First-principles data

Crystal, Symmetry, Case, Functional, Remark, Theoretical VBM–CBM gap [eV], experimental value
Y4Zn2MgAl, P4/mmm, 1 + 1 superlattice, HSE, -, 0.00, -
AlCoPtTa, No. 51, -, PBEsol+DMFT, -, 0.00, -
Au2Ga, No. 62, -, HSE, -, 0.00, -
CuS2Sc, No. 122, -, HSE, -, 2.27, "CuS2Sc (P3m1): band gap 2.05 eV (powder, diffuse reflection spectroscopy)"
Au2ScTi, No. 25, "m/n superlattice, m = 1, n = 1", GGA-PBEsol, -, 0.00, -
Co3Cu2Ni3, No. 31, "m/n superlattice, m = 2, n = 2", GGA-PBEsol, -, 0.00, -
B1 cadmium sulphide, -, -, WC, doubtful: the gap is so narrow that the bands may be crossed or inverted, 0.07, CdS (P63mc): band gap 2.4 eV (bulk)
ordered Ba0.5Sr0.5CdSb2, No. 129, "m/n superlattice, m = 2, n = 2", r²SCAN, -, 0.00, -